DFT results

Formula & Symmetry & Case & Method & Remark & Work function [eV] & expt. \\
\hline
TiPdAu2 & Pmmn & (100) surface, 9.4 Å film & WC & - & 4.8 & - \\
CaMg3Zn & P21/m & (010) surface, 6.4 Å film & HSE06 hybrid DFT & - & 3.3 & - \\
Ag$_{2}$Sr$_{2}$Ge & - & thin film exposing the (010) face, approximately 12 Å thick, indexed in the ordered unit cell, with Cd on the outermost Ag sites & HSE06 hybrid DFT & - & 2.9 & - \\
InSb & P4$_{2}$/mnm, #136 & (110) slab, t$_{film}$ = 8.4 Å & DFT-LDA & - & 4.8 & InSb (F-43m): work function = 4.75 eV (single crystal, (110) face, n-type) \\
RuTa$_{4}$ & I4/m, #87 & (100) slab, t$_{film}$ = 7.2 Å & HSE06 hybrid DFT & - & 3.9 & - \\
AlPd$_{2}$ & Pnma, #62 & (001) slab, t$_{film}$ = 11.7 Å & mTASK & - & 3.9 & - \\
Al$_{2}$Au$_{8}$Mg & C2/m, #12 & (001) slab, t$_{film}$ = 12.4 Å & WC & - & 4.6 & - \\
NiRhMg$_{4}$ & I422, #97 & (100) slab, t$_{film}$ = 12.4 Å & DFT-LDA & - & 3.6 & - \\
Be2Hf & P6/mmm & (11-20) surface, 9.4 Å film & DFT (PBEsol) & - & 4.3 & - \\
PtSc$_{6}$Se$_{2}$ & P$\bar{6}$2m, #189 & (10$\bar{1}$0) slab, t$_{film}$ = 12.9 Å & r²SCAN+SOC & - & 3.3 & - \\
Ru & R$\bar{3}$m, #166 & (0001) slab, t$_{film}$ = 10.7 Å & HSE06 hybrid DFT & - & 5.1 & Ru (P63/mmc): work function = 5.4 eV ((0001) face) \\
InPtZr & F$\bar{4}$3m, #216 & (110) slab, t$_{film}$ = 11.2 Å & r2SCAN meta-GGA & - & 4.0 & - \\
CuGe2P3 & Cc & (010) surface, 5.7 Å film & GAM & doubtful & 5.0 & - \\
InCuTiMg & P4mm, #99 & (110) slab, t$_{film}$ = 6.4 Å & DFT (PBEsol) & - & 4.0 & - \\
Y3Zn2Ga & P4/mmm & (110) surface, 5.0 Å film & r2SCAN meta-GGA & - & 3.5 & - \\
GaRhZr & P$\bar{6}$2m, #189 & (10$\bar{1}$0) slab, t$_{film}$ = 12.5 Å & r2SCAN meta-GGA & - & 4.0 & - \\
AgCu3In & P-1 & (001) surface, 12.1 Å film & N12 & - & 3.9 & - \\
Ga$_{2}$V$_{3}$TaC$_{2}$ & P3m1, #156 & (11$\bar{2}$0) slab, t$_{film}$ = 5.9 Å & r²SCAN+D3(BJ)-ATM & - & 3.8 & - \\
Heusler AlNi$_{2}$Hf & - & (110) slab, t$_{film}$ = 4.3 Å & r2SCAN meta-GGA & - & 4.0 & - \\
ZnIrMg & I4mm, #107 & (110) slab, t$_{film}$ = 17.8 Å & r²SCAN+SOC & - & 4.4 & - \\
Ir$_{6}$TiMg$_{5}$ & - & thin film exposing the (001) face, slab thickness ca. 13 Å, Miller indices {110} in the underlying cubic lattice, In substitution at the outermost Mg positions & SOGGA & - & 4.3 & - \\
Y2Rh2Zn & C2/c & (010) surface, 8.0 Å film & HSE06 hybrid DFT & - & 3.3 & - \\
VSnS2Se2 & Pm & sheet, 2 layers & r2SCAN meta-GGA & doubtful & 6.0 & - \\
ScY$_{3}$Mg$_{2}$ & P4/mmm, #123 & (101) slab, t$_{film}$ = 7.0 Å & v2-sregTM & doubtful: the cells may differ in a second way, such as a distortion that only some of them made, so their differences needn't come from the stated change & 3.3 & - \\